First-principles data

formula; space group; system; method; remark; volume [Å³/atom]; experiment
Mg2CdCuS4; R3m; -; r²SCAN; -; 17.5; -
MgTi5; P-6m2; -; optB88-vdW; -; 17.8; -
δ-AuSn; P63/mmc; +1% uniaxial strain along [1-100]; HISS; -; 22.7; unstrained AuSn (P63/mmc): volume = 22.35 Å³/atom (diffraction)
HfPd3; Pm-3m; -; HISS; -; 15.7; HfPd3 (P63/mmc): volume = 15.57 Å³/atom (diffraction)
SnCd4SeTe4; R3m; -; r2SCAN50; -; 34.9; -
InGa4P2As3; R3m; at 4 gigapascals; PET-OMAD-S (machine-learned potential); -; 21.5; -
InGaAl4P2Sb4; Cm; -; HSE06; -; 26.9; -
pyrite-type silicon(IV) oxide; -; at 1.5 gigapascals; PET-OMAD-S (machine-learned potential); -; 7.3; SiO2 (P3121) at ambient pressure: volume = 12.58 Å³/atom (diffraction)
Li3AgSi2O6; P2_1; -; r²SCAN; -; 11.0; -
Ta2SiC; P6_3/mmc; -; HSE06; -; 13.6; -
TiPt6Pd; P4/mmm; -; EAM (force field); -; 15.2; -
Mg6HfO8; Fm-3m; -; optB88-vdW; -; 10.6; -
GaAl2BP4; R3m; -; GFN1-xTB (tight binding); -; 19.4; -
Ta2Mo4CrWN4; I4mm; -; PBEsol; -; 11.8; -
CsK2I3; P-3m1; -; optB88-vdW; -; 47.4; -
Zn3Si; Cmmm; -; r2SCAN+SOC; -; 14.6; -
Ti3NiPd2Ge3; Amm2; -; r²SCAN; -; 14.9; -
BaCaS2; R-3m; (0001) in-plane biaxial strain of +1.6%; r²SCAN; -; 28.4; -
Sn2HfGeN4; Cm; under uniaxial strain of +2% in the [010] direction; PBEsol; -; 15.4; -
W2Ti2GeSi7; P4mm; -; optB86b-vdW; -; 14.1; -
Cu3In2FeS6; C2; -; PET-OMat-S (machine-learned potential); not the ground state; 20.5; -
SrYPt2Zn; F222; -; MS0; -; 22.8; -
C11b Cr2Al; -; under uniaxial strain of -1% in the [100] direction; PBEsol; -; 12.2; -
Be3ZnSe4; P-43m; at 12 gigapascals; r²SCAN; -; 16.4; -